{"formula": "wurtzite GaSb", "sg": "P63mc, #186", "xc": "AM05", "V/N [Å³/atom]": 29.2}
{"formula": "rhombohedral ordered SnS1.75Se0.25", "sg": "R3m, #160", "xc": "MACE-MPA-0+D3(BJ) (machine-learned potential)", "V/N [Å³/atom]": 23.1}
{"formula": "In2GaSb3", "sg": "P3m1", "xc": "SevenNet-l3i5 (machine-learned potential)", "V/N [Å³/atom]": 34.5}
{"formula": "monoclinic Ta2VMoP4", "sg": "Pm, #6", "case": "-2% uniaxial strain along [010]", "xc": "PET-OMAD-S (machine-learned potential)", "V/N [Å³/atom]": 14.6}
{"formula": "Cd2Mg3S3Se2", "sg": "R3m", "xc": "DFT-LDA", "V/N [Å³/atom]": 24.5}
{"formula": "hexagonal NiB", "sg": "P63/mmc, #194", "xc": "GGA-PBEsol", "V/N [Å³/atom]": 8.3, "expt.": "NiB (Cmcm): volume 8.02 Å³/atom (diffraction)"}
{"formula": "La2CuS4", "sg": "I4/mmm", "xc": "GGA-PBEsol", "V/N [Å³/atom]": 21.0, "expt.": "La2CuS4 (P21/c): volume 21.90 Å³/atom (diffraction)"}
{"formula": "1T-NiTe2", "sg": "P-3m1", "xc": "SevenNet-0 (machine-learned potential)", "V/N [Å³/atom]": 23.2, "expt.": "volume 22.94 Å³/atom (diffraction)"}
{"formula": "monoclinic HfZrCN", "sg": "Cm, #8", "case": "+0.8% uniaxial strain along [100]", "xc": "PET-OMAD-S (machine-learned potential)", "V/N [Å³/atom]": 12.1}
{"formula": "orthorhombic ordered In0.25Ga0.25Al0.5Sb", "sg": "Pmm2, #25", "case": "at 3 GPa", "xc": "PET-OMAD-S (machine-learned potential)", "V/N [Å³/atom]": 28.6}
{"formula": "orthorhombic Cu2In3Sn", "sg": "Amm2, #38", "case": "at 3 GPa", "xc": "GGA-PBEsol", "V/N [Å³/atom]": 19.4}
{"formula": "trigonal ordered Ga0.5Al0.5P0.5Sb0.5", "sg": "P3m1, #156", "case": "+2% biaxial strain in the (0001) plane", "xc": "PET-OMAD-S (machine-learned potential)", "V/N [Å³/atom]": 25.1}
{"formula": "In3Na5O4", "sg": "C2/m", "xc": "MACE-MPA-0 (machine-learned potential)", "V/N [Å³/atom]": 19.6}
{"formula": "monoclinic CoAuAg6In4", "sg": "Cm, #8", "xc": "GGA-PBEsol", "V/N [Å³/atom]": 17.7}
{"formula": "triclinic ZrGe2S2O4", "sg": "P1, #1", "xc": "SevenNet-l3i5 (machine-learned potential)", "V/N [Å³/atom]": 18.4}
{"formula": "tetragonal WO3", "sg": "P4/nmm, #129", "case": "-1% biaxial strain in the (001) plane", "xc": "r²SCAN", "V/N [Å³/atom]": 13.9, "expt.": "unstrained WO3 (P4/nmm): volume 13.83 Å³/atom (diffraction)"}